| formula | symmetry | case | theory | remark | result | experiment |
|---|---|---|---|---|---|---|
| ZrCaO3 | Amm2 | - | HSE06+BSE | - | ground-state direct-exciton binding energy 0.637 eV; energy of the lowest optically active exciton 5.040 eV; power reflection coefficient at 589 nm 12.36 %; index of refraction n for 589 nm light 2.084 | ZrCaO3 (orthorhombic perovskite, Pnma): refractive index = 2.05 (at 589 nm, least principal value) |
| Ga2ZnSSe3 | P1 | - | HSE | - | unit-cell edge length a 5.525 Å; lattice constant b 5.547 Å; c-axis length 6.651 Å; ρ_calc 4.752 g/cm3; mean nearest-neighbour distance 2.359 Å | - |
| SnPu | Fm-3m | - | r²SCAN | not the ground state; doubtful | elastic constant C11 121.5 GPa; elastic constant C12 6.07 GPa; elastic constant C44 -6.87 GPa | - |
| GaTeS | P21/c | - | r²SCAN | - | formation energy from the elements -0.45 eV/atom | - |
| InCu2Zr5 | I4/mmm | - | PET-OMat-S (machine-learned potential) | - | Voigt–Reuss–Hill shear modulus 39.24 GPa; polycrystalline Young's modulus (Hill) 103.7 GPa; elastic constant C11 137.7 GPa; elastic constant C12 74.88 GPa; elastic constant C13 79.64 GPa; elastic constant C33 130.4 GPa | - |
| Co2TiP2 | I4/mmm | - | PBEsol+SOC | - | magnetization M 0.16 μ_B/atom | - |
| zircon (ZrSiO4) | - | -1% biaxial strain in the (110) plane | SevenNet-0 (machine-learned potential) | - | energy relative to the unstrained structure 2.150 meV/atom; half-trace of the in-plane stress tensor (compression negative) -3.054 GPa | - |
| Ag2LiPCl6 | R3 | - | SevenNet-0+D3(BJ) (machine-learned potential) | - | atomic volume 31.2 Å³ per atom | - |
| IrBiSe | P213 | - | HSE | - | calculated E_gap 1.23 eV | - |
| SnZrLaKO6 | I-4 | -2% biaxial strain in the (110) plane | CHGNet 0.3.0 (machine-learned potential) | - | energy relative to the unstrained structure 10.12 meV/atom; half-trace of the in-plane stress tensor (compression negative) -5.993 GPa | - |
| Ta2Ru5 | R-3m | - | GAM | doubtful: it includes the strain energy of another functional's geometry | formation energy from the elements 0.13 eV/atom | - |
| Zn3Ta2Hf | P4/mmm | - | SOGGA11 | - | electronic DOS in a window of about ±0.2 eV centered on the Fermi energy 0.503 states/eV per atom | - |
| SnHg4S3Te2 | R3m | - | PET-MAD-S 1.6 (machine-learned potential) | doubtful: it includes the strain energy of another functional's geometry | formation energy from the elements -0.11 eV/atom | - |
| OCl2 | I41/amd | at 0.5 GPa | vdW-DF2 | - | average electron effective mass 0.46 m₀ | - |
| W2Hf2N3 | Imm2 | -3% biaxial strain in the (010) plane | r²SCAN | - | unit-cell edge length a 4.243 Å; lattice constant b 4.468 Å; c-axis length 8.421 Å; ρ_calc 15.95 g/cm3; mean nearest-neighbour distance 2.109 Å; minimum distance from W to its nearest neighbors 2.088 Å | - |
| WNbTaHfSi2 | Ama2 | - | HSE | doubtful: it includes the strain energy of another functional's geometry | energy relative to the Cm ordering 0.442 meV/atom | - |
| PbHfSr2O6 | R3 | - | DFT-LDA | - | average electron effective mass 0.50 m₀ | - |
| PbCuH6 | R-3m | - | GGA-PBEsol | - | atomic volume 8.6 Å³ per atom | - |
| Au2NiIn | I4/mmm | - | r²SCAN | - | calculated E_gap 0.00 eV | - |
| AuIn | P21/m | - | r²SCAN | - | formation energy from the elements -0.26 eV/atom | AuIn (phase not stated): formation enthalpy = -10.8 kcal/mol, or -0.234 eV/atom (298.15 K) |
| C6H6ClNO | P2_1 | - | r2SCAN+D3(BJ) | - | atomic volume 10.1 Å³ per atom | - |
| HfIrNiSi2 | Cccm | - | GGA-PBEsol | - | formation energy from the elements -0.85 eV/atom | - |
| ScPt2Ga7 | I4/mmm | -1.2% biaxial strain in the (110) plane | SevenNet-0 (machine-learned potential) | - | energy relative to the unstrained structure 0.891 meV/atom; half-trace of the in-plane stress tensor (compression negative) -0.592 GPa | - |
| MnTa4 | I4/m | - | HSE | - | bulk elastic modulus 217 GPa | - |
| C6H11F6N2P | P21/c | at 2 GPa | TASK | doubtful | reciprocal of the direction-averaged inverse hole effective mass 7.079 m₀ | - |
| C13H11Br2N2Sb | Cm | +2% biaxial strain in the (001) plane | DD-r2SCANH | - | calculated minimum direct energy gap 4.300 eV | - |
| trigonal BaSi2 | P-3m1 | -1% uniaxial strain along [1-100] | GGA-PBEsol | - | atomic volume 24.3 Å³ per atom | unstrained BaSi2 (P-3m1): volume = 25.20 Å³/atom (diffraction) |
| L21 Rh2MnSi | - | - | r²SCAN | - | formation energy from the elements -0.75 eV/atom | - |
| CoAuSn2 | P-3m1 | - | GGA-PBEsol | - | electronic DOS in a window of about ±0.2 eV centered on the Fermi energy 0.554 states/eV per atom; ⟨v_F⟩ 6.311 10⁵ m/s | - |
| La3O | P6_322 | on the lattice of Y3O | GGA-PBEsol | - | electronic DOS in a window of about ±0.2 eV centered on the Fermi energy 1.131 states/eV per atom | - |
| ZnPtHfMg | P4_2/mmc | +2.4% biaxial strain in the (001) plane | mBEEF | - | atomic volume 16.8 Å³ per atom | - |
| Zr3HfO8 | Pmm2 | - | GGA-PBEsol | - | average electron effective mass 0.79 m₀ | - |